Computed values

Ir2CaB2 (space group Fddd, no. 70) was studied in DFT-PBE, where its formation energy equals -0.7 eV/atom.
MnTlCsCl6 (space group F-43m, no. 216) was studied in PBE+U, where its formation energy equals -1.4 eV/atom.
Within r²SCAN+rVV10, cesium lead iodide (space group P21/m, no. 11) is found to have a formation energy of -1.1 eV/atom. Experimentally, CsPbI3 (Pnma) has a formation enthalpy of -538.9 kJ/mol (solution calorimetry in DMSO).
Ta4W3Os2Cu (space group R-3m) was studied in DFT-PBE, where its formation energy equals -0.1 eV/atom.